When EuI2 [P21/c] is calculated with r2SCAN+rVV10, the μ0M is 0.68 T.

When rhombohedral InTi6V [No. 166] is calculated with r2SCAN meta-GGA, the μ0M is 0.38 T and the spin polarization ratio at the Fermi level is 19 %.

We ran r2SCAN+rVV10 on monoclinic C6H16Cl4CoN2 [No. 15] and found that its μ0M is 0.12 T.

When monoclinic Cu2F6In [No. 12] is calculated with r2SCAN meta-GGA, the μ0M is 0.10 T and the spin polarization ratio at the Fermi level is -100 %.

We ran r2SCAN meta-GGA on trigonal AlCo2 [No. 164] and found that its μ0M is 0.97 T and its spin polarization ratio at the Fermi level is -22 %.

When monoclinic Li2S3U [No. 12] is calculated with r2SCAN meta-GGA, the μ0M is 0.19 T and the spin polarization ratio at the Fermi level is 100 %.

When Mg2Ni3Ga4 [Fmmm] is calculated with r2SCAN meta-GGA, the μ0M is 0.017 T and the spin polarization ratio at the Fermi level is -6 %.

We ran r2SCAN meta-GGA on CsCl-type PuRu and found that its μ0M is 1.28 T and its spin polarization ratio at the Fermi level is 65 %.

We ran r2SCAN meta-GGA on tetragonal Ru2UZn [No. 123] and found that its μ0M is 0.057 T and its spin polarization ratio at the Fermi level is 53 %.

When cubic AlBa3O [No. 221] is calculated with r2SCAN+rVV10, the μ0M is 0.054 T and the spin polarization ratio at the Fermi level is -39 %.

When orthorhombic CuNi3Rh2 [No. 70] is calculated with r2SCAN meta-GGA, the μ0M is 0.64 T and the spin polarization ratio at the Fermi level is -66 %.

We ran r2SCAN+U on orthorhombic CrF5KORb2 [No. 42] and found that its μ0M is 0.14 T.

We ran r2SCAN meta-GGA on monoclinic Cs5O6U [No. 12] and found that its μ0M is 0.040 T and its spin polarization ratio at the Fermi level is -99 %.

We ran r2SCAN meta-GGA on monoclinic BaO8PuV2 [No. 12] and found that its μ0M is 0.23 T.

We ran r2SCAN+rVV10 on trigonal Eu3H4O5 [No. 164] and found that its μ0M is 1.58 T and its spin polarization ratio at the Fermi level is 95 %.

We ran r2SCAN meta-GGA on monoclinic Fe3Nb2Pt4 [No. 12] and found that its μ0M is 0.72 T and its spin polarization ratio at the Fermi level is -34 %.

We ran r2SCAN+rVV10 on monoclinic Ce2MgRb3S6 [No. 12] and found that its μ0M is 0.036 T and its spin polarization ratio at the Fermi level is 100 %.

We ran r2SCAN meta-GGA on orthorhombic CoIr2Sc3 [No. 65] and found that its μ0M is 0.036 T and its spin polarization ratio at the Fermi level is 24 %.

When monoclinic CaCrO12P4 [No. 15] is calculated with r2SCAN+U, the μ0M is 0.20 T.

We ran r2SCAN+rVV10 on cubic Cl6EuFr2Na [No. 225] and found that its μ0M is 0.22 T.

When rhombohedral Ag6F12Th [No. 148] is calculated with r2SCAN meta-GGA, the μ0M is 0.076 T and the spin polarization ratio at the Fermi level is -100 %.

When VNi3Pt [Cm] is calculated with r2SCAN meta-GGA, the μ0M is 0.20 T and the spin polarization ratio at the Fermi level is -51 %.

When cubic FeO3Sr is calculated with r2SCAN+U, the μ0M is 0.82 T and the spin polarization ratio at the Fermi level is 97 %. When it is measured, the saturation moment per atom is 0.7 μB (in a saturating field, 4 K, pulsed-field magnetization along [111]).

When tetragonal CoMoV2 [No. 123] is calculated with r2SCAN meta-GGA, the μ0M is 0.28 T and the spin polarization ratio at the Fermi level is 55 %.